Simulation summary

Sc5PtAu4 in P4/mmm, (110) surface, 4.7 Å film by r²SCAN → work function 3.70 eV
Ca4Mg in I4/m, (110) surface, 13.6 Å film by rev-vdW-DF2 → work function 2.98 eV
stannite CZGSe, point defect Ti_Ge, 1 of 4 replaced by BLYP (remark: doubtful: it includes the strain energy of another functional's geometry) → substitution energy -2.57 eV
2H-YCuO2 in P63/mmc, hexagonal, point defect Ta_Y, 12.5% Ta doping by r²SCAN → lattice constant a 3.527 Å, lattice constant c 11.15 Å, mean distance from the doped site to its 6 nearest neighbours 2.080 Å, change in volume per atom -1.890 %
AgNbSe3 in Cmcm, orthorhombic, (100) surface plane, slab thickness = 6.9 Å by r²SCAN → surface energy 0.63 J/m²
Ti6Nb3FeCo2 in Cmmm, orthorhombic by PBEsol+DMFT → calculated band gap 0.00 eV
Pt12PdIn3 in P4/mmm, tetragonal, point defect v_In (q = 0) (site 2 of 2), 32-atom supercell, referenced to the pure elements by r²SCAN → formation energy 2.71 eV
CoPt3, slab cut parallel to the (111) plane, t ≈ 11 Å, outermost Co atoms replaced with Ti by HSE03 → density of states within about 0.2 eV of the Fermi level 0.657 states/eV per atom, spin polarisation near the Fermi level 9.47 %, largest spin moment on one atom 2.529 μB
CsCl-type ScZn, (110) surface plane, slab thickness = 7.0 Å by r²SCAN+D3(BJ)-ATM → density of states within about 0.2 eV of the Fermi level 0.924 states/eV per atom
VCo3 in Pm-3m, Re substituting for V, 1 in 8 by rev-vdW-DF2 → density of states within about 0.4 eV of the Fermi level 0.973 states/eV per atom
Ag3Cu in P4/nmm, tetragonal, point defect Cd_Ag (site 3 of 3), 1 of 24 replaced by optPBE-vdW (remark: doubtful: it includes the strain energy of another functional's geometry) → substitution energy -0.15 eV
Sr3GeO in Pnma, (001) surface, 14.1 Å film by BEEF-vdW → ionization energy 2.21 eV
Na4InRh3Se8 in R-3m, rhombohedral by rev-vdW-DF2 (remark: doubtful: it includes the strain energy of another functional's geometry) → formation energy -0.68 eV per atom
face-centered cubic metallic rhodium by MEAM (force field) → volume 13.7 Å³ per atom; vs experiment: volume = 13.75 Å³/atom (diffraction)
AuCu4In in F-43m, cubic, point defect Mg_In, 1 of 4 replaced by PBEsol → density of states within about 0.4 eV of the Fermi level 0.339 states/eV per atom
In4P3As in P3m1, S substituting for As (site 1 of 2), 1 in 6 by optPBE-vdW (remark: doubtful: it includes the strain energy of another functional's geometry) → substitution energy -0.26 eV
IrNiO4 in I41md, tetragonal, (110) surface plane, slab thickness = 8.8 Å by HSE06 (remark: doubtful: it includes the strain energy of another functional's geometry) → surface energy 1.53 J/m²
CdGeTeO6 in P312, trigonal, (11-20) surface plane, slab thickness = 7.6 Å by HISS → electron affinity 5.81 eV
NaBeP in P4/nmm, tetragonal, (100) surface plane, slab thickness = 7.5 Å by N12-SX → ionization energy 3.83 eV
Ta2NbVN4 in P-6m2, hexagonal by r²SCAN → formation energy -1.30 eV per atom
manganese(II) hexafluorotitanate in Fm-3m, cubic by PBEsol → bulk modulus 81 GPa
MnCo2Al in Fm-3m, Zn substituting for Mn, 1 in 8 by r²SCAN → density of states within about 0.4 eV of the Fermi level 0.717 states/eV per atom, spin polarisation near the Fermi level 3.48 %, net spin moment of the cell 33.18 μB, largest spin moment on one atom 3.066 μB
Ti4N in Pm-3m, cubic, point defect Ti_i (q = 0), 35-site supercell by HSE06 → density of states within about 0.4 eV of the Fermi level 0.619 states/eV per atom
clinopyroxene NaInGe2O6, point defect S_O (2-fold site), 1 of 24 replaced by SevenNet-0 (machine-learned potential) → substitution energy 2.92 eV
Rb2In2As2O in C2/m, monoclinic, (010) surface plane, slab thickness = 6.4 Å by r²SCAN → ionization energy 4.11 eV
chalcopyrite CdSnSb2 by PBEsol → formation energy 0.01 eV per atom
Rh2PdAl3 in P4/mmm, tetragonal, point defect Ni_Pd, 1 of 4 replaced by MACE-MPA-0 (machine-learned potential) → substitution energy 0.48 eV
BaZnGe in P63/mmc, hexagonal, (11-20) surface plane, slab thickness = 6.6 Å by r²SCAN → work function 3.25 eV
Na2BaMgP2O8 in P-3, N substituting for O (5-fold site), 1 in 24 by LDA (remark: doubtful: it includes the strain energy of another functional's geometry) → substitution energy 5.60 eV
MgTiIrRh in F-43m, cubic by rev-vdW-DF2 → density of states within about 0.4 eV of the Fermi level 0.273 states/eV per atom
CrTi3TaC5 in R3m, Nb substituting for Ti (site 3 of 3), 1 in 12 by MACE-MPA-0 (machine-learned potential) → substitution energy 0.72 eV
Ge6SSe4Te in P3m1, trigonal, point defect Se_Ge (q = 0) (site 6 of 6), 48-atom supercell, referenced to the pure elements by rev-vdW-DF2 (remark: doubtful: it includes the strain energy of another functional's geometry) → formation energy 2.03 eV